Simulation summary

Calculations on BaIrIn2 in Cmcm, orthorhombic with r2SCAN yield an incompressibility of 51 GPa.

Calculations on a single fluorine impurity atom in W2N3 in Cm, monoclinic with r2SCAN yield a solution energy of F on the N site of -1.51 eV, a ΔH_sol(F on N site) at saturation of 1.85 eV and a relaxation volume of F on the N site of 1.4 Å3.

With r2SCAN, we obtain for a (10-10)-oriented Zr3Ti2Si3 surface in P6_3/mcm, hexagonal an E_surf of 2.19 J/m².

Calculations on a (10-10)-oriented C14 SrMg2 surface in P6_3/mmc, hexagonal with r2SCAN yield an E_vac − EF of 2.77 eV.

Calculations on a (103)-oriented DyNb2Ga4 surface in I4/mmm, tetragonal with r2SCAN yield an E_surf of 1.75 J/m².

With HSE06, we obtain for orthorhombic AgInS2 an E_form of -0.56 eV atom⁻¹.

With r2SCAN, we obtain for Ca7Pt24SnO48 in Cmmm, orthorhombic a shear modulus G of 69 GPa and a tensile modulus of 187 GPa.

With r2SCAN, we obtain for Tm5Ni2Bi in I4/mcm, tetragonal a cell volume per atom of 23.6 A^3/atom.

Calculations on TmMn2O5 in Pbam, orthorhombic with r2SCAN+U yield a mass density of 6.99 g/cm3 and an energy relative to competing phases of -31 meV atom⁻¹. Experiment gives TmMn2O5 (Pbam) a density of 6.9 g/cm³ (X-ray).

Calculations on a (111)-oriented Fe9Ti7O24 surface in P1, triclinic with r2SCAN+U (remark: may be polar) yield an E_surf of 0.97 J/m².

Calculations on BaCu2SnS4 in P3_121, trigonal with HSE06 yield a calculated smallest direct gap of 1.61 eV and a bandgap calculated with spin–orbit coupling (SOC) of 1.60 eV. Measurements on BaCu2SnS4 (P3121) find a band gap of 1.96 eV (powder).

With G₀W₀@r2SCAN, we obtain for Bi3InTa4O16 in P1, triclinic a calculated G0W0 band gap of 4.47 eV.

With r2SCANh, we obtain for PbMg7Zn16S24 in Pm, monoclinic a net magnetic moment μ of 0.00 μB/atom.

Calculations on weberite-type Ba2U2O7 with HSE06 yield a cell volume per atom of 17.2 A^3/atom.

With r2SCAN, we obtain for Ta2GaC MAX phase in P6_3/mmc, hexagonal (remark: −2.72 eV on another face) an energy of oxygen adsorption with the regularized-restored SCAN (r²SCAN) functional of -1.68 eV.

With r2SCAN, we obtain for a (10-13)-oriented BaAgZn surface in P6_3/mmc, hexagonal an E_surf of 0.57 J/m².

Calculations on BiAlTeO6 in P-31c with HSE06 yield a calculated smallest direct gap of 4.00 eV.

Calculations on HgCd3Te4 in P-43m, cubic with r2SCANh yield a calculated smallest direct gap of 1.17 eV, a mass density of 6.20 g/cm3 and an energy relative to competing phases of 4 meV atom⁻¹. When Cd0.75Hg0.25Te (alloy, F-43m) is measured, the optical gap is 1.03 eV (film, electrodeposited, annealed at 300 C, optical absorption).

Calculations on Sr2Rh5B4 in Fmmm, orthorhombic with r2SCAN yield a cell volume per atom of 14.3 A^3/atom. Experiment gives it a volume of 14.64 Å³/atom (diffraction).

Calculations on a (110)-oriented Y3AlN surface in Pm-3m, cubic with r2SCAN+rVV10 yield an E_surf of 1.63 J/m².

Calculations on Nb6FeRh in Pm-3, cubic with r2SCAN yield an incompressibility of 193 GPa.

With HSE06+D3, we obtain for Ga3(BN4O12)(NO2)4(NO3)12 in I-4 a bandgap calculated with spin–orbit coupling (SOC) of 3.85 eV, a mass density of 2.22 g/cm3 and an energy relative to competing phases of 0 meV atom⁻¹.

Calculations on InAlP2 in P-4m2, tetragonal with the study of doping limits (r2SCAN, against HSE06's band edges) yield an n-type doping limit below the conduction band minimum of -0.26 eV, a p-type doping limit above the VBM of -0.17 eV and a higher of the two doping limits, each measured into the gap from its band edge of -0.17 eV.

With the study of doping limits (r2SCAN, against HSE06's band edges), we obtain for Ca2In2O5 in Pnma, orthorhombic an n-type doping limit below the conduction band minimum of -0.27 eV and a p-type doping limit above the VBM of 0.99 eV.